Calculated properties

Experimentally, CeCo3B2 (P6/mmm) has a volume of 11.23 Å³/atom (diffraction). HSE06+D3 gives CeCo₃B₂ (P6/mmm) an average volume per atom of 10.8 A^3/atom.

optB86b-vdW gives Li₃NiCoMnO₆ (C2) (remark: without LO-TO splitting) a highest Γ-point phonon frequency of 577 cm⁻¹.

Experiment gives SrSeO4 (P21/c) a formation enthalpy of -1.974 eV/atom (298 K). LAK predicts that SrSeO4 (P21/c) has an enthalpy of formation of -1.90 eV/atom.

Experiment gives Zn3P2 (P42/nmc) a band gap of 1.5 eV (tetragonal, direct). HSE06+D3 gives alpha-Zn3P2 (P42/nmc) a calculated direct band gap of 1.18 eV.